Compound & Space group & Case & Method & Result & experiment \\
\hline
K2Fe5O8 & P-3 & - & r²SCAN+U & magnetic moment 0.2 μB per atom & - \\
TlAlO$_2$ & Fd$\bar{3}$m & - & GGA-PBE & volume 17 Å³ per atom & TlAlO2 (R-3m): volume 14.90 Å³/atom (diffraction) \\
CaMnSi & Pnma & - & r²SCAN & magnetic moment 0.0 μB per atom & - \\
SnWO$_4$ & I4$_1$md & - & r²SCAN+U & largest atomic moment 0.97 μB; magnetisation 0.33 T; lead of parallel spins over the best other order 4.7 meV per magnetic atom & - \\
Ra(N$_3$)$_2$ & I422 & - & r²SCAN & formation energy -0.2 eV per atom & - \\
Li2EuGeS4 & I-42m & - & r²SCAN+U, with Eu²⁺ and U = 5 eV & position of the lowest empty 4f level by r2SCAN+U 10.7 eV; position of the highest filled 4f level by r2SCAN+U 0.2 eV & - \\
MnB2O4 & Pc & - & r²SCAN+U & theoretical least direct gap 5.09 eV & - \\
MgPd$_2$Sn & Fm$\bar{3}$m & - & GGA-PBE & volume 17 Å³ per atom & - \\
Cs$_2$PbF$_6$ & P$\bar{3}$m1 & - & r²SCAN+rVV10 & volume 19 Å³ per atom & - \\
Ag$_3$Bi$_2$O$_6$Cl & P$\bar{3}$1m & - & r²SCAN+rVV10 & volume 16 Å³ per atom & - \\
Li$_2$PbO$_2$ & Pmn2$_1$ & NSP calculation & r²SCAN & density 6.11 g/cm³; cohesive energy 3.99 eV/atom & - \\
LuMnFeO$_4$ & Imma & - & r²SCAN & volume 12 Å³ per atom & - \\